First-principles data

At the r2SCAN+rVV10 level, Rb₃CrMn₂P₃ in C2/m shows a volume of 24.0 Å³/atom.

According to DFT-r2SCAN, SrZn2 in I4/mmm has a volume of 24.6 Å³/atom. In experiments on SrZn2 (Imma), the volume is 24.28 Å³/atom (diffraction).

At the DFT-HSE06 level, Y₂BeO₄ in Pnma shows a theoretical band gap of 5.35 eV.

According to DFT-PBE, EuRh₂B₂ in I4/mmm has a formation energy of -0.58 eV/atom.

At the DFT-r2SCAN level, Re3B in C2/m (no spin) shows a shear modulus of 148 GPa and a Young's modulus of 392 GPa.

At the r2SCANh level, LiHf₂ReO₈ in P2/c shows a theoretical least direct gap of 2.94 eV, a theoretical band gap with spin-orbit coupling of 2.81 eV, a density of 8.03 g/cm³ and an energy above competing phases of 196 meV/atom.

At the DFT-HSE06 level, Ba₃Fe₂O₇ in Cmce shows a largest atomic moment of 3.23 μB, a magnetisation of 0.00 T and a lead of parallel spins over the best other order of -4 meV per magnetic atom.

According to r2SCAN+U, Rb₂AgCrCl₆ in P3̄m1 has a formation energy of -1.62 eV/atom.

At the HSEsol level, Cs₂AgCuBr₆ in C2/m shows a theoretical least direct gap of 1.00 eV, a density of 4.79 g/cm³ and an energy above competing phases of 22 meV/atom.

At the r2SCAN+U level, Mn(AsF₆)₂ (manganese(II) hexafluoroarsenate) in R3̄ shows a magnetic moment of 0.00 μB/atom.

According to DFT-r2SCAN, Fe₄SiP₃ in Pm has a bulk modulus of 179 GPa.

At the r2SCAN+rVV10 level, Rb₃MoBr₆ in P6₃22 shows a largest atomic moment of 2.20 μB, a magnetisation of 0.00 T and a lead of parallel spins over the best other order of -2 meV per magnetic atom.